Q: What does DFT-PBEsol give for orthorhombic tungsten semicarbide (+0.8% [001] uniaxial strain)?
A: The a is 4.692 Å, the unit-cell edge length b is 6.041 Å, the c-axis lattice parameter is 5.224 Å, the ρ is 17.03 g/cc, the mean nearest-neighbour (NN) spacing is 2.101 Å and the smallest first-neighbour distance of carbon is 2.101 Å.
Measurements on W2C (Pbcn) find a = 4.719, b = 6.017, c = 5.181 Å (single crystal, single-crystal X-ray diffraction, on the paper's own axes). Measurements on unstrained W2C (hexagonal close-packed, P63/mmc) find a density of 17.2 g/cm³ (directly measured density).

Q: What does PBE+D3(BJ) give for HfReSe4 (P2/m)?
A: The ΔH_f is -0.66 eV per atom.

Q: What does DFT-PBE give for TaSiC2 (No. 156) (12% unlike-species pairs, P3m1 ordering)?
A: The volume per atom is 12.4 Å³/atom.

Q: What does LDA (VWN) give for Li2Sn (No. 225) (fixed Mg2Sn cell)?
A: The DOS within ~0.2 eV of E_F is 0.735 states/eV per atom and the average v_F is 5.870 10⁵ m/s.

Q: What does PET-OMat-S (machine-learned potential) give for HfC (hafnium monocarbide) (No. 156) (remark: doubtful: it includes the strain energy of another functional's geometry)?
A: The ΔH_f is 0.36 eV per atom.
Experiment gives HfC (cubic face-centered, Fm-3m) a formation enthalpy of -55 kcal/mol, or -1.19 eV/atom.

Task: estimate the GFN1-xTB (tight binding) result for 4H-Ge (P63/mmc) (+2% biaxial strain in the (0001) plane).
Answer: volume per atom 25.0 Å³/atom
Experiment gives unstrained Ge (Fd-3m) a volume of 22.64 Å³/atom (298 K, diffraction).

Task: estimate the DFT (LDA) result for CsKHCl (No. 99) (+2.4% [001] uniaxial strain).
Answer: electron effective mass 0.83 m_0

Q: What does DFT-PBEsol give for A15 Cr3Pt (No. 223) (initially P42/mmc)?
A: The DOS within ~0.2 eV of E_F is 1.471 states/eV per atom and the energy per atom referenced to the P63/mmc structure is -17.42 meV per atom.

Q: What does SevenNet-l3i5 (machine-learned potential) give for Sn4HfGe3 (No. 156)?
A: The Hill-averaged shear modulus G_H is 8.88 GPa, the polycrystalline Young's modulus (Hill) is 25.28 GPa, the C11 is 64.17 GPa, the C12 is 41.38 GPa, the C13 is 52.32 GPa and the C33 is 101.2 GPa.

Q: What does PET-OMat-S (machine-learned potential) give for Pb2SiGe3 (No. 156) (+1% equibiaxial strain in (0001))?
A: The strain-induced change in total energy is 1.653 meV per atom and the ⟨σ_∥⟩ (tension positive) is 0.889 GPa.

Q: What does DFT-HSE06 give for Ge8S3Se5 (C2/m)?
A: The calculated E_g^dir is 0.154 eV.

Q: What does DFT-PBE give for SnGePb6 (P-42m) (+0.75% biaxial strain in the (001) plane)?
A: The DOS within ~0.2 eV of E_F is 0.285 states/eV per atom, the strain-induced change in total energy is 0.457 meV per atom and the ⟨σ_∥⟩ (tension positive) is 0.203 GPa.

Q: What does AM05 give for LiPb2O6I (Fm-3m) (remark: doubtful)?
A: The directional harmonic mean hole mass ⟨1/m_h*⟩⁻¹ is 1.794 m_0.

Q: What does PBE+D3(BJ) give for In2Ga2Se3Te (No. 156)?
A: The a is 3.976 Å, the c-axis lattice parameter is 16.55 Å, the ρ is 5.377 g/cc and the mean nearest-neighbour (NN) spacing is 2.612 Å.

Task: estimate the DFT-PBE result for tetragonal lead titanium oxide (+2.4% equibiaxial strain in (100)).
Answer: c-axis lattice parameter 4.866 Å, ρ 6.977 g/cc, mean nearest-neighbour (NN) spacing 1.990 Å, smallest first-neighbour distance of lead 2.473 Å, maximum first-shell Pb–neighbour separation r_max 2.492 Å and lattice strain perpendicular to the (100) planes -1.673 %
Measurements on unstrained PbTiO3 (P4mm) find a density of 7.9 g/cm³ (single crystal). Measurements on unstrained PbTiO3 (tetragonal perovskite, P4mm) find a = 3.902, c = 4.143 Å.

Task: estimate the DFT-PBE result for Ga2AlP3 (C222).
Answer: directional harmonic mean hole mass ⟨1/m_h*⟩⁻¹ 0.252 m_0